Calculated properties

SevenNet-l3i5 (machine-learned potential) predicts that Al2GaAs3 (I-4m2) has an atomic volume of 23.7 Å³/atom. DFT (LDA) gives In3GaH12 (R-3m) an atomic volume of 15.2 Å³/atom. MACE-MPA-0 (machine-learned potential) gives monoclinic Mn$_3$Ni$_3$Sn$_2$ (No. 6) ([100] axis strained uniaxially by +2.4%) an atomic volume of 14.4 Å³/atom. DFT (PBE) gives Tl (P63/mmc) an atomic volume of 31.1 Å³/atom. In experiments on it, the volume is 28.57 Å³/atom (297 K, diffraction). DFT (PBE) predicts that orthorhombic HoMo$_3$Ni$_9$ (No. 44) has an atomic volume of 13.0 Å³/atom. MACE-MPA-0+D3(BJ) (machine-learned potential) gives orthorhombic KLaRu$_2$O$_6$ (No. 38) an atomic volume of 12.4 Å³/atom. DFT (PBE) gives SrNb3C6 (R3m) an atomic volume of 12.8 Å³/atom. SevenNet-l3i5 (machine-learned potential) predicts that wurtzite InP (No. 186) ([1$\bar{1}$00] axis strained uniaxially by -0.8%) has an atomic volume of 26.4 Å³/atom. In the lab, unstrained InP (F-43m) shows a volume of 25.27 Å³/atom (diffraction). DFT (PBEsol) gives rhombohedral KHgAs$_3$O$_6$ (No. 146) an atomic volume of 19.3 Å³/atom. DFT (PBE) gives trigonal IrCo$_2$Ni (No. 156) ([1$\bar{1}$00] axis strained uniaxially by -0.5%) an atomic volume of 12.1 Å³/atom. rev-vdW-DF2 predicts that monoclinic ordered SnSe$_{0.75}$Te$_{0.25}$ (No. 6) has an atomic volume of 28.6 Å³/atom. DFT (LDA) gives Mg3ZnO4 (Pm-3m) an atomic volume of 9.3 Å³/atom. DFT (PBE) gives Al2NP (R3m) (+0.75% biaxial strain in the (0001) plane) an atomic volume of 15.5 Å³/atom. DFT (PBEsol) predicts that Sn3GeO8 (C2/m) (-1.5% biaxial strain in the (001) plane) has an atomic volume of 11.3 Å³/atom. vdW-DF-cx gives orthorhombic Cd$_3$ZnTe$_2$Se$_2$ (No. 38) ([001] axis strained uniaxially by -1.2%) an atomic volume of 29.5 Å³/atom. AM05 predicts that Ca3AsCl3 (Pm-3m) has an atomic volume of 26.6 Å³/atom. DFT (PBEsol) predicts that monoclinic HfSiO$_4$ (No. 4) ((001) plane strained biaxially by -3%) has an atomic volume of 19.5 Å³/atom. As measured, unstrained HfSiO4 (I41/amd) has a volume of 10.73 Å³/atom (diffraction). DFT (PBE) gives Nb2CoCuSn2 (P3m1) (+1.5% uniaxial strain along [1-100]) an atomic volume of 17.5 Å³/atom. LAK predicts that tetragonal Fe$_3$PtCo$_2$ (No. 123) has an atomic volume of 12.9 Å³/atom. PET-OMat-S (machine-learned potential) predicts that tetragonal TiTaRuCo (No. 99) has an atomic volume of 14.7 Å³/atom. DFT (PBEsol) predicts that tetragonal AuZn$_2$ (No. 139) has an atomic volume of 15.0 Å³/atom. PW91 predicts that tetragonal KInTi$_2$O$_6$ (No. 121) (at 4 GPa) has an atomic volume of 11.4 Å³/atom. DFT (PBEsol) gives MgCd2ZnS4 (P3m1) an atomic volume of 22.8 Å³/atom. DFT (PBEsol) predicts that orthorhombic Co$_2$PdSi$_6$ (No. 71) has an atomic volume of 13.5 Å³/atom. DFT (PBEsol) gives trigonal Hf$_3$Mo$_3$C$_2$N$_4$ (No. 164) (at 10 GPa) an atomic volume of 10.8 Å³/atom. PET-OMAD-S (machine-learned potential) predicts that rhombohedral GaBAs$_2$ (No. 160) ((0001) plane strained biaxially by -1.5%) has an atomic volume of 17.5 Å³/atom. DFT (PBEsol) gives orthorhombic MgAgN (No. 62) ([100] axis strained uniaxially by +1.6%) an atomic volume of 12.9 Å³/atom. DFT (PBEsol) gives ZnGeN2 (P21/c) (+1.5% biaxial strain in the (001) plane) an atomic volume of 12.2 Å³/atom. Experimentally, unstrained ZnGeN2 (Pna21) has a volume of 11.40 Å³/atom (diffraction). MACE-MPA-0 (machine-learned potential) predicts that CaF2 (Fm-3m) (+0.5% uniaxial strain along [001]) has an atomic volume of 14.2 Å³/atom. In experiments on unstrained CaF2 (Fm-3m), the volume is 13.59 Å³/atom (298 K, diffraction). PET-OMat-S (machine-learned potential) gives rhombohedral BiFeO$_3$ (No. 160) (at 8 GPa) an atomic volume of 12.5 Å³/atom. When BiFeO3 (R3c) at ambient pressure is measured, the volume is 12.36 Å³/atom (296 K, diffraction). PBE+D3(BJ) predicts that CdSnO2 (Imma) has an atomic volume of 17.0 Å³/atom. DFT (PBEsol) predicts that GdGa2AlO6 (Cm) has an atomic volume of 12.2 Å³/atom.